First-principles data

When MgZnAs2O7 in C2 (C2 order with 33% unlike pairs) is calculated with HSE06@PBE (remark: doubtful: the cells may differ in a second way, such as a distortion that only some of them made, so their differences needn't come from the stated change), the calculated energy band gap is 4.50 eV. When hexagonal CaBaO2 in No. 187 is calculated with rigid-ion Morse (force field), the average volume per atom is 16.9 A^3/atom. We ran MACE-MPA-0 (machine-learned potential) on rhombohedral Al5Co in No. 167 (remark: without LO-TO splitting) and found that its highest Γ-point phonon frequency is 346 cm⁻¹. We ran PBEsol on NiTiSb in F-43m and found that its electronic density of states near the Fermi level (within about 0.2 eV) is 1.204 states/eV per atom and its mean Fermi velocity ⟨vF⟩ is 2.330 10⁵ m/s. When orthorhombic Ni6PtRu in No. 25 is calculated with PBEsol, the density is 11.76 g/cc, the nearest-neighbor distance averaged over all atoms is 2.491 Å, the a-axis length is 4.129 Å, the unit-cell edge length b is 5.052 Å, the cell parameter along the c axis is 4.388 Å and the average distance from the Ru site to its 12 nearest neighbors is 2.523 Å. When monoclinic ZrHfS4 in No. 10 is calculated with PBE+D3(BJ) (remark: doubtful), the effective mass of electrons is 0.55 m_e. When orthorhombic AlB3N4 in No. 25 (at 1.5 GPa) is calculated with PBE+D3(BJ) (remark: doubtful), the hole effective mass (harmonic mean over directions) is 1.120 m_e. We ran PBEsol on cubic PdFe in No. 221 (at 1.5 GPa) (remark: not the ground state) and found that its average volume per atom is 13.4 A^3/atom. Experimentally, ZnS (4-layer polytype, P63mc) has a volume of 19.81 Å³/atom (diffraction). We ran PET-OMAD-S (machine-learned potential) on hexagonal ZnS in No. 180 and found that its average volume per atom is 17.3 A^3/atom. When orthorhombic NbVTa2O10 in No. 38 (at 10 GPa) is calculated with PBE, the a-axis length is 6.827 Å, the unit-cell edge length b is 6.864 Å, the cell parameter along the c axis is 8.936 Å, the density is 5.281 g/cc, the nearest-neighbor distance averaged over all atoms is 1.805 Å and the shortest Ta–neighbor distance in the first coordination shell is 1.842 Å. We ran PBE on cubic AlMn2Nb in No. 225 (spins alternating (110) planes) and found that its net magnetic moment μ is 0.00 μ_B/atom. When LuInTa2O8 in P2 is calculated with r²SCAN (remark: doubtful), the hole effective mass (harmonic mean over directions) is 1.577 m_e.